Within DSH, K2NaIrH6 in Fm-3m (+0.8% biaxial strain in the (110) plane) is found to have a theoretical smallest direct gap of 5.894 eV. n = 3 Ruddlesden–Popper Sr4Ti3O10 was studied in r2SCAN+D3(BJ), where its theoretical smallest direct gap equals 2.617 eV. ordered GaTe0.5Se0.5 in P-6m2 was studied in DD-RSH-CAM, where its theoretical smallest direct gap equals 1.240 eV. In the lab, GaTe0.5Se0.5 (alloy, monoclinic, C2/m) shows a band gap of 1.8 eV (nanostructure, photoluminescence). SrClI in P4/nmm (on the lattice of SrBrI) was studied in revM11, where its theoretical smallest direct gap equals 9.255 eV. Within PBEsol+D3, K4AuHCl2 in P2/m is found to have a theoretical smallest direct gap of 2.497 eV. Within SCAN0, HfSnS4 in P3m1 (+3% uniaxial strain along [1-100]) is found to have a theoretical smallest direct gap of 3.574 eV. Within DD-RSH-CAM, ordered ZrTa0.5Nb2.5Se6 in P1 is found to have a theoretical smallest direct gap of 1.053 eV. Within HSE06, orthorhombic zinc germanium nitride (+1.5% biaxial strain in the (001) plane) is found to have a theoretical smallest direct gap of 3.171 eV. In experiments on unstrained ZnGeN2 (beta-NaFeO2-type orthorhombic, Pna21), the band gap is 3.4 eV (powder, UV-vis diffuse reflectance). LiCd2AlO4 in I-42m (on the lattice of LiZn2AlO4) was studied in r2SCAN+D3(BJ)-ATM, where its theoretical smallest direct gap equals 2.025 eV. Within PBEsol, InB4P4Sb in I-4 is found to have a theoretical smallest direct gap of 1.402 eV. KAg3ZrSe4 in P-43m was studied in HISS, where its theoretical smallest direct gap equals 3.227 eV, its hole mass (harmonic mean over directions) equals 0.703 m_e, its shear modulus (Hill average) equals 6.03 GPa, its Young's modulus (Hill average) equals 16.90 GPa, its elastic constant C11 equals 45.83 GPa and its elastic constant C12 equals 19.38 GPa. Within LDA, SnPtS3Se in Cm is found to have a theoretical smallest direct gap of 1.043 eV.